Simulation summary

crystal  symmetry  case  theory  remark  result  measured
Li2CdSiO4  C2221, orthorhombic  +0.5% uniaxial strain along [001]  DFT-PBE  doubtful  hole mass (harmonic mean over directions) 3.247 m_e  -
Mg2AsBr  P3m1, trigonal  -  PBE+D3(BJ)  -  energy of formation -0.81 eV/atom  -
cubic spinel In2ZnO4  -  -  DFT-PBE  -  energy of formation -1.51 eV/atom  -
ordered Ba1.5Sr0.5ZrNbO6  I4mm, tetragonal  +1% uniaxial strain along [001]  DFT-PBE  -  density of states within about 0.4 eV of the Fermi level 0.198 states/eV per atom  -
ScInN2  P-3m1  -  DFT-PBEsol  doubtful  mean electronic relative permittivity 10.14  -
silver chromium disulfide  R3m, rhombohedral  spins alternating (0001) planes  DFT-PBEsol  -  largest spin moment on one atom 2.806 μB; energy relative to the ferromagnetic start -8.42 meV per Cr atom  AgCrS2 (R3m): ordered moment 2.66 μB (for Cr, 1.5 K, neutron powder diffraction)
lead titanate  Pm-3m, cubic  on the lattice of PbSnO3  DFT-PBE  doubtful  mean electron mass 0.77 m_e  -
vacancy-ordered double perovskite cesium hexachloroplatinate  -  -  GLLB-SC  -  hole mass (harmonic mean over directions) 4.509 m_e  -